Computed values

* rhombohedral InGa3P3As [R3m, No. 160]: PET-OMAD-S (machine-learned potential) average volume per atom 22.1 Å³ per atom
* triclinic HfSe2BrCl [P1, No. 1]: LDA average volume per atom 24.5 Å³ per atom
* rhombohedral potassium thallium lead bromide (KTlPb2Br6) [R3, No. 146]: rev-vdW-DF2 average volume per atom 38.9 Å³ per atom
* hexagonal Ba2Zn2Sb2O [P63/mmc, No. 194]: AM05 average volume per atom 26.0 Å³ per atom
* orthorhombic Ni-Ag-Cu compound NiAgCu3 [Imm2, No. 44]: HSE06 average volume per atom 12.8 Å³ per atom
* stannite-type Cu2ZnSnS4, -1.5% uniaxial strain along [100]: PET-OMat-S (machine-learned potential) average volume per atom 20.3 Å³ per atom; vs experimental value: unstrained Cu2ZnSnS4 (I-4): volume 20.02 Å³/atom (293 K, diffraction)
* trigonal rubidium indium tungsten oxide (RbInW2O8) [P-3m1, No. 164]: PET-OMat-S (machine-learned potential) average volume per atom 20.3 Å³ per atom; vs experimental value: volume 18.70 Å³/atom (diffraction)
* orthorhombic barium lead fluoride (BaPb2F6) [Immm, No. 71]: optB88-vdW average volume per atom 18.6 Å³ per atom
* trigonal In2AlNAs2 [P3m1, No. 156]: HSE06 average volume per atom 21.8 Å³ per atom
* Sr2ZnTe2F2 [P-4m2], +3.6% biaxial strain in the (100) plane: TM average volume per atom 24.7 Å³ per atom
* orthorhombic Sr-Au-Zn-Ga compound SrAuZn2Ga [Imm2, No. 44]: PBEsol average volume per atom 20.3 Å³ per atom
* trigonal Rh-In compound Rh2In3 [P-3m1, No. 164], at 16 GPa: r2SCAN average volume per atom 17.4 Å³ per atom
* cubic Li-Mg-Hg-Bi compound LiMgHgBi [F-43m, No. 216]: r2SCAN average volume per atom 22.8 Å³ per atom
* tetragonal Ca-Mg-Sn compound CaMgSn [P4/nmm, No. 129]: MACE-MPA-0 (machine-learned potential) average volume per atom 27.3 Å³ per atom; vs experimental value: CaMgSn (Pnma): volume 26.68 Å³/atom (diffraction)
* Co2NiAl3 [C2/m], -4.5% biaxial strain in the (001) plane: BEEF-vdW average volume per atom 11.7 Å³ per atom
* tetragonal Sr2SeH2 [I4/mmm, No. 139]: LDA average volume per atom 19.0 Å³ per atom
* IrPtSn4 [P4/mmm]: r2SCAN average volume per atom 22.0 Å³ per atom
* tetragonal Y-Sc-Ag compound Y2ScAg [P4mm, No. 99]: r2SCAN average volume per atom 26.7 Å³ per atom
* cubic Ba2GaSbO6 [Fm-3m, No. 225]: MACE-MPA-0+D3(BJ) (machine-learned potential) average volume per atom 13.4 Å³ per atom
* Rb2PoCl6 [I4/m]: PBEsol average volume per atom 31.0 Å³ per atom
* monoclinic beryllium cadmium zinc telluride (BeCdZn2Te4) [Cm, No. 8]: r2SCAN average volume per atom 28.6 Å³ per atom
* orthorhombic Cu-In compound Cu3In4 [Cmmm, No. 65]: PBEsol average volume per atom 18.3 Å³ per atom
* tetragonal Si3CGe2 [I-4m2, No. 119], -1.2% uniaxial strain along [110]: PET-OMAD-S (machine-learned potential) average volume per atom 16.9 Å³ per atom
* RbCdBiI6 [P312]: HSE06 average volume per atom 48.9 Å³ per atom